DFT results

K₆AsI₃ (P3̄m1) / DFT-PBE / volume 50 Å³/atom
Gd₃In (Pm3̄m) / DFT-PBE / energy of formation -0.3 eV/atom
LiMnO2 (P-421m) / r²SCAN+U / energy of formation -2.1 eV/atom; vs lab value: LiMnO2 (Pmmn): formation enthalpy -839.4 kJ/mol (powder, 300 K)
U₃Ni₆Si₂ (Im3̄m) / DFT-r2SCAN (remark: the magnetic order is undecided) / largest atomic moment 1.71 μB / magnetisation 0.00 T / size of the spin polarisation at Fermi level 0.0 % / lead of parallel spins over the best other order -26 meV per magnetic atom
SrV₂(P₂)(PO₄)₂ (C2/m) / r²SCAN+U / largest atomic moment 1.75 μB / magnetisation 0.00 T / lead of parallel spins over the best other order -117 meV per magnetic atom
Lu₃YTeSe₅ (Cm) / optB86b-vdW / net moment 0.0 μB/atom
GeTe (P6₃/mmc) / r²SCAN+D4 / energy of formation 0.2 eV/atom; vs lab value: GeTe (R3m): formation enthalpy -32.64 kJ/mol (298 K)
Li₂FeF₆ (P4₂/mnm) / r²SCAN+U / volume 10 Å³/atom